Computed values

We ran r2SCAN+D3(BJ) on Sb2Ga2SSe5 (Cm) (-1.5% uniaxial strain along [001]) and found that its volume is 24.1 Å³/atom.
In experiments on VPO5 (Pnma), the volume is 11.87 Å³/atom (diffraction). When VPO5 (P4/nmm) (initial space group P4/nmm) is calculated with BEEF-vdW, the volume is 12.7 Å³/atom.
When Nb2Rh2In (I4/mmm) is calculated with r2SCAN+D3(BJ)-ATM, the volume is 16.6 Å³/atom.
We ran HSE06 on Ta2Mo8AlNi (P-1) and found that its volume is 15.4 Å³/atom.
When Mn2Ni4SiGe (P4/mmm) is calculated with PBEsol, the volume is 11.3 Å³/atom.
When Cu5Al4 (I4/mmm) (-2% strain applied along the [100] axis) is calculated with r2SCAN, the volume is 12.8 Å³/atom.
We ran PBEsol on Rb2K2ZnP2 (R-3m) (+3.6% strain applied along the [1-100] axis) and found that its volume is 35.9 Å³/atom.
We ran r2SCAN+rVV10 on C2H8MnN2O4Te2 (P2_1/c) (at 8 GPa) and found that its volume is 10.6 Å³/atom.
When CuAgSn6 (R-3) is calculated with r2SCAN, the volume is 24.6 Å³/atom.
When WNb2S6 (P-6m2) (at 1.5 GPa) is calculated with r2SCAN+D3(BJ), the volume is 18.7 Å³/atom.
We ran r2SCAN+rVV10 on Hf3PdNi2 (P4/mmm) and found that its volume is 16.4 Å³/atom.
When NiAg3 (I4/mmm) is calculated with EAM (force field), the volume is 15.9 Å³/atom.